Computed values

Formula & Space group & experiment & Method & Result \\
\hline
CrLi₃O₄Cl & P4/nmm & - & r2SCAN & density 2.66 g/cm³; energy above competing phases 15 meV/atom; cohesive energy 4.43 eV/atom \\
Ta2Fe & Fddd & - & PBE & net moment 0.19 μB per atom \\
VCrKO₆ & P2₁ & - & r2SCAN+rVV10 & bulk modulus 39 GPa \\
rutile vanadium(IV) oxide & - & volume 9.77 Å³/atom (diffraction) & r2SCAN & volume 9.7 Å³ per atom \\
K4CuO4 & C2/m & - & r2SCAN & density 2.96 g/cm³; cohesive energy 3.24 eV/atom \\
zinc monosulfide & Pmn2₁ & ZnS (cubic, F-43m): band gap 3.68 eV (298 K) & HSE06 with spin-orbit coupling & computed band gap 3.44 eV \\
NiCo₄Y & P6/mmm & - & PBE & net moment 1.00 μB per atom \\
CaBa₂Cl₆ & Fm3̄m & - & PBE & net moment 0.00 μB per atom \\
Pb₈K₂Cs₅ & R3̄m & - & r2SCAN & volume 47.2 Å³ per atom \\
In₃CsTe₅ & Cm & - & r2SCAN+rVV10 & computed least direct gap 0.88 eV \\
BiBaRb & P6₃/mmc & - & r2SCAN+rVV10 & shear modulus 15 GPa; Young's modulus 37 GPa \\
calcium hafnium oxide & Imma & CaHfO3 (Pnma): formation enthalpy -425.1 kcal/mol (298 K) & r2SCAN & energy of formation -3.63 eV per atom \\